DFT results

According to r²SCAN, K2ZnGeCl6 (R3) (remark: without LO-TO splitting) has a maximum zone-center phonon frequency (no LO-TO splitting) of 347 1/cm.

According to N12, ordered CdSe0.125Te0.875 (P-42m) has a CBM effective mass of 0.05 mₑ.

According to r²SCAN, Al7P4As2Sb (R3m) (on the lattice of Ga7P4As2Sb) has a nearest-neighbor distance averaged over all atoms of 2.398 Å and an average distance from the Al site to its 4 nearest neighbors of 2.432 Å.

At the r²SCAN level, Zr7In (Fm-3m) shows a mean density of states in a window of roughly ±0.2 eV centred on E_F of 1.235 states/eV per atom.

According to OFR2, WC-type niobium nitride (P-6m2) has an average volume per atom of 10.8 Å3/atom. As measured, NbN (P-6m2) has a volume of 10.44 Å³/atom (diffraction).

At the PBEsol level, molybdenum dinitride (P-6m2) (at p = 10 GPa) shows a computed VBM–CBM gap of 0.96 eV.

According to LDA, Te2O2I7F (P1) (remark: doubtful) has a CBM effective mass of 0.67 mₑ.

At the LDA level, SrLaN4 (C2) (remark: doubtful: it includes the strain energy of another functional's geometry) shows an enthalpy of formation of -1.04 eV/atom.

At the PBEsol level, VBiO5 (C2/c) shows a lowest Γ-point phonon frequency excluding acoustic modes (imaginary reported as negative) of 31.15 1/cm.

At the AM05 level, MgLuZn (P-62m) shows a mean density of states in a window of roughly ±0.2 eV centred on E_F of 0.649 states/eV per atom.

According to HSE06, Zr4S2Se5Te (P3m1) has a computed VBM–CBM gap of 0.00 eV.

According to HSE06, Ga4BSb5 (Imm2) (on the lattice of Al4BSb5) has a computed lowest direct bandgap of 0.562 eV.

At the RPA@r²SCAN level, Nb2Si (I4/mcm) shows an enthalpy of formation of -0.59 eV/atom.

At the PBEsol level, YCo2SiSb (I4mm) shows an average volume per atom of 16.4 Å3/atom.

At the MACE-MPA-0+D3(BJ) (machine-learned potential) level, LiSiNO (Pmmn) shows an enthalpy of formation of -1.82 eV/atom.

According to MACE-MPA-0 (machine-learned potential), Pt2PdGa (Fmmm) has an average volume per atom of 15.3 Å3/atom.

At the PET-OMAD-S (machine-learned potential) level, CaMgSbH (P4/nmm) shows a single-crystal elastic constant C44 of 27.26 GPa, a ν (Hill average) of 0.257, a longitudinal acoustic velocity (polycrystalline average) of 4.247 km/s, a transverse wave speed c_T in a polycrystalline solid of 2.429 km/s and a Debye temperature from elastic constants of 294.8 K.

According to optB88-vdW, Y10ZnIn (I4/mmm) has a mean density of states in a window of roughly ±0.4 eV centred on E_F of 1.446 states/eV per atom.

According to r²SCAN, BaMgHg2Al2 (P-3m1) (in the unit cell of BaMgAu2Al2) has a nearest-neighbor distance averaged over all atoms of 2.824 Å and an average distance from the Hg site to its 7 nearest neighbors of 2.843 Å.

At the AM05 level, Ir2PtNi (I-4m2) ((001) in-plane biaxial strain of +1.5%, no out-of-plane cell relaxation) shows a computed VBM–CBM gap of 0.00 eV.

At the PBEsol level, cerium oxyselenide (P-3m1) shows a magnetic moment per atom of 0.40 μ_B/atom.

At the HSE03 level, ZrTa2Rh9 (P-3m1) (+2% uniaxial strain parallel to [11-20]) shows a mean density of states in a window of roughly ±0.4 eV centred on E_F of 0.466 states/eV per atom, a total energy per atom referenced to zero strain of 6.997 meV/atom and an applied uniaxial stress (σ > 0 for tension) of 7.602 GPa.

At the HSE06 level, Ti4N (Cmmm) (remark: doubtful: it includes the strain energy of another functional's geometry) shows an enthalpy of formation of -0.85 eV/atom.

According to PBEsol, Ir4In4AlB (C2/m) has a mean density of states in a window of roughly ±0.4 eV centred on E_F of 0.345 states/eV per atom, a G_Hill of 67.77 GPa, an E_VRH of 178.8 GPa, a highest zone-center phonon frequency of the computed cell of 670.1 1/cm, a ν (Hill average) of 0.319 and a longitudinal acoustic velocity (polycrystalline average) of 4.484 km/s.